Simulation summary

According to DFT-PBEsol, rock-salt YTe [Fm-3m] has an average volume per atom of 28.1 Å³ per atom. In experiments on it, the volume is 28.57 Å³/atom (diffraction). At the DFT-r2SCAN level, Ca2Pd12Cd2BN [P-4m2, No. 115] shows a G of 46 GPa and a Young modulus of 124 GPa. According to DFT-HSE06, Ag2AuGe5P6 [I-42m, No. 121] has a computed band gap Eg of 0.85 eV. According to r²SCAN+U, Cu2HfO3 [P63cm] has an average volume per atom of 13.5 Å³ per atom. According to DFT-r2SCAN, Hg3CrO6 [P3121, No. 152] has a volumetric mass density of 8.27 g/cm³, an energy relative to competing phases of -35 meV atom⁻¹ and a cohesive energy (E_coh) of 3.18 eV per atom. At the DFT-r2SCAN level, ScIr3B [P63/mmc, No. 194] shows an incompressibility of 249 GPa. At the Boltzmann equation in PET-OMat, on a structure that the potential relaxed and DFT didn't level, CrF2 [P21/c, No. 14] (temperature: 300) (remark: without scattering by spins) shows a b-axis lattice thermal conductivity at 300 K (machine-learned interatomic potential, phonon BTE) of 4.93 W m-1 K-1 and a c-axis lattice thermal conductivity at 300 K from the Boltzmann transport equation with a machine-learned potential of 4.75 W m-1 K-1. According to DFT-r2SCAN, K2Ba4Sn7Sb2O24 [P-1, No. 2] has an incompressibility of 86 GPa. According to DFT-r2SCAN, the (111) Ta6PtAl surface [Pm-3, No. 200] has a workfunction of 4.09 eV. According to Boltzmann equation in PET-MAD, on a structure that the potential relaxed and DFT didn't, Tl4Al3Si3O12Cl [P-43n, No. 218] (temperature: 300) has an average κL at 300 K (MLIP, BTE) of 1.59 W m-1 K-1, a largest principal value of the lattice thermal conductivity tensor at 300 K (machine learning interatomic potential, phonon BTE) of 1.59 W m-1 K-1, a κL along the lowest-κ direction at 300 K (MLIP, BTE) of 1.59 W m-1 K-1, a κL,max/κL,min at 300 K (MLIP, BTE) of 1.00, an average lattice thermal conductivity without isotope scattering at 300 K from the Boltzmann transport equation with a machine-learned interatomic potential of 1.59 W m-1 K-1 and a mean ratio of phonon linewidth to phonon frequency at 300 K from the Boltzmann equation with MLIP force constants of 3.23 %. According to DFT-r2SCAN, Gd6WO12 [R-3, No. 148] has a formation enthalpy of -3.52 eV per atom. When Gd6WO12 (phase not stated) is measured, the formation enthalpy is -6410.3 kJ/mol (298 K). At the DFT-HSE06 level, TaIrSi [Pnma] (no spin) shows a volumetric mass density of 15.24 g/cm³. According to r²SCAN+rVV10, Cs2PbGe [I41cd, No. 110] has an incompressibility of 14 GPa. According to DFT-r2SCAN, the (10-2) Hg3V2O6 surface [P-1, No. 2] has a surface energy σ of 0.33 J/m^2. According to DFT-r2SCAN, Lu3YO6 [R3, No. 146] (temperature: 300) has a c-axis lattice thermal conductivity at 300 K from the Boltzmann transport equation with r2SCAN of 10.93 W m-1 K-1. According to r²SCAN+rVV10, the (111) BaV2O6 surface [Pbam, No. 55] has an IP of 7.06 eV. According to DFT-r2SCAN, Mg4Zr15O34 [P-1, No. 2] has a computed smallest direct band-gap energy Eg,dir of 4.14 eV. According to Boltzmann equation in r²SCAN, with Sb's mass set to 45, ScSbO4 [Pnc2, No. 30] (temperature: 300, mass of: Sb, mass: 45.0) has a Tr(κph)/3 at T = 300 K from the phonon Boltzmann equation at the r2SCAN level, with one atomic species assigned a different mass of 19.18 W m-1 K-1, a largest principal value of the r2SCAN BTE lattice thermal conductivity tensor at 300 K with the mass of one element artificially altered of 19.50 W m-1 K-1, a r2SCAN BTE phonon thermal conductivity κph in the direction of poorest heat conduction at 300 K, with one element assigned a different mass of 18.70 W m-1 K-1, a lattice thermal conductivity anisotropy κ_max/κ_min at 300 K with one element's mass changed (BTE, r2SCAN) of 1.04, a r2SCAN BTE isotope-pure κph at T = 300 K, averaged over directions, with one element assigned a different mass of 19.25 W m-1 K-1 and a mean fractional linewidth ⟨Γ/ω⟩ at T = 300 K from the phonon BTE (r2SCAN, one element assigned a different mass) of 0.83 %. According to DFT-r2SCAN, TiRu6Ga5 [Cmmm, No. 65] has a G of 106 GPa and a Young modulus of 275 GPa. According to DFT-r2SCAN, SrBi2O6 [P-31m, No. 162] (temperature: 300, grain: 50) has a c-axis lattice thermal conductivity at 300 K from the Boltzmann transport equation with r2SCAN of 3.61 W m-1 K-1 and a r2SCAN lattice thermal conductivity for 50 nm grains normalized to the bulk value at 300 K of 55 %. At the r²SCAN+rVV10 level, MgZnAs2 [P21/c] shows a net spin moment of 0.00 μB/atom. At the DFT-r2SCAN level, ZnSiN2 [I-42d, No. 122] (temperature: 300) shows a c-axis lattice thermal conductivity at 300 K from the Boltzmann transport equation with r2SCAN of 57.65 W m-1 K-1. According to DFT-r2SCAN, CaGaB3O7 [Cmme, No. 67] has a formation enthalpy of -2.69 eV per atom. According to r²SCAN+rVV10, In3SbTe2 [Immm, No. 71] has a ratio of the second-largest to the largest principal plasma energy of 0.93, an α_sol (flat surface) of 41 %, a −ε1/ε2 at 350 nm of 0.47, a reflectance R at λ = 350 nm of 58 % and a reflectance difference between polarizations at 350 nm of 4 points. According to DFT-r2SCAN, NdSb2 [Cmce, No. 64] has a product λ⟨ω²⟩ of EPC constant and mean square phonon frequency of 44 meV² and a logarithmic average phonon frequency ω_log in r2SCAN of 9.9 meV. According to DFT-r2SCAN, the (131) Ta4Nb2C5 surface [C2/m, No. 12] has a surface energy σ of 1.92 J/m^2. According to DFT-r2SCAN, LiMo2N3 [P63/mmc, No. 194] has a formation enthalpy of -0.77 eV per atom. At the DFT-HSE06 level, SrPbTi2O6 [I4mm, No. 107] shows a computed smallest direct band-gap energy Eg,dir of 3.57 eV and a computed band gap in the presence of spin-orbit coupling of 3.17 eV. In the lab, Pb0.5Sr0.5TiO3 (alloy) shows an optical gap of 3.55 eV (film). According to r²SCANh, of the electrons alone, at long wavelengths, La2Bi2Ti3O12 [Aea2] has a real part of the refractive index of 2.317 and an optical birefringence of 0.064. At the BEEF-vdW level, NdAg3As [Cmme, No. 67] (remark: 4f moments left out) shows a net spin moment of 0.00 μB/atom. At the DFT-r2SCAN level, TmH2 [Fm-3m] shows a transparency bandwidth above the lowest plasmon energy of 0.50 eV, a photon-energy span of the hyperbolic band of 0.00 eV, a CIELAB chroma of 29, a color coordinate L* of 44, a color coordinate a* of -14 and a CIE 1976 colour parameter b* of -26. At the r²SCANh level, chalcopyrite BeSiAs2 [I-42d] (remark: without LO-TO splitting) shows a maximum zone-center phonon frequency (no LO-TO splitting) of 561 cm^-1.